Calculated properties

crystal & symmetry & functional & remark & E$_{form}$ [eV per atom] & expt. \\
\hline
HfCdAu$_2$Se$_2$Te$_2$ & Fmm2 & AM05 & doubtful: it includes the strain energy of another functional's geometry & -0.30 & - \\
Cs3RbSe2 & P-4m2 & PBEsol & - & -1.09 & - \\
Cu$_5$Cr & Cmmm & r2SCAN & - & 0.10 & - \\
Mg5Pd & P-62m & optB88-vdW & - & -0.25 & - \\
Pt$_3$Hf$_2$ & I4/mmm & PET-OMat-S (machine-learned potential) & - & -1.14 & - \\
Au$_2$RuTi & P4/mmm & MACE-MPA-0 (machine-learned potential) & - & -0.22 & - \\
Pd$_4$HfMg$_3$ & P4/mmm & HSE06 & - & -0.84 & - \\
MoW$_3$ & P4/nmm & HSE06 & - & 0.00 & - \\
AlAgGeSe$_4$ & I$\bar{4}$ & PBEsol & - & -0.44 & - \\
TiHf$_3$C$_2$N$_2$ & Cmmm & LDA & - & -1.62 & - \\
LiBrF$_2$ & P6$_3$/mmc & PBEsol & - & -1.72 & - \\
Tl$_2$RuIr$_3$Sc$_6$ & I4mm & PBEsol & - & -0.74 & - \\
CuAgTiHf & P4mm & HSE06 & doubtful: it includes the strain energy of another functional's geometry & -0.07 & - \\
PdV$_6$Si & Pm$\bar{3}$ & PBEsol & - & -0.32 & - \\
Al$_3$Ga$_5$TeSe$_7$ & P3m1 & r2SCAN+D3(BJ) & - & -0.69 & - \\
Al$_2$GaIn$_2$Sb$_5$ & Imm2 & PBEsol & - & -0.09 & - \\
AgCu2Ga & P-6m2 & LDA & - & 0.02 & - \\
Sn$_2$Pd & Fm$\bar{3}$m & LDA & - & -0.45 & Sn2Pd (I41/acd): formation enthalpy -150 kJ/mol (at 300 K, by direct drop calorimetry) \\
AuCd$_5$Pd$_2$ & Cmmm & vdW-DF3-opt1 & - & -0.25 & - \\
In$_3$Nb$_5$ & Cmmm & PET-MAD-S 1.6 (machine-learned potential) & - & -0.04 & - \\
TaIrGa5 & P4/mmm & r2SCAN & - & -0.21 & - \\
Pd$_3$V$_2$Nb & P4/mmm & r2SCAN & - & -0.22 & - \\
silver metaphosphate (AgPO$_3$) & C2/m & PBEsol+D3(BJ) & doubtful: it includes the strain energy of another functional's geometry & -1.45 & - \\
ZnSnS$_2$ & P$\bar{3}$m1 & r2SCAN & - & -0.46 & - \\
Ga$_2$AlInPSb$_3$ & Cm & rSCAN & doubtful: it includes the strain energy of another functional's geometry & -0.26 & - \\
AlGa$_4$AgSe$_8$ & P$\bar{4}$2m & SevenNet-l3i5 (machine-learned potential) & - & -0.59 & - \\
Sn$_3$Si$_5$GeC$_3$ & Cm & r2SCAN & - & 0.37 & - \\
PtTa$_3$Hf$_2$ & R$\bar{3}$m & PET-OMat-S (machine-learned potential) & - & -0.33 & - \\
Ir$_3$Na$_3$Se$_5$S & Cm & LDA & doubtful: it includes the strain energy of another functional's geometry & -0.61 & - \\
CdBa$_2$F$_6$ & P$\bar{3}$m1 & WC & - & -3.24 & - \\
RuC2 & Immm & r2SCAN+rVV10 & - & 0.84 & - \\
MnZn6CoN2 & I4/mmm & PET-OMat-S (machine-learned potential) & - & 0.22 & - \\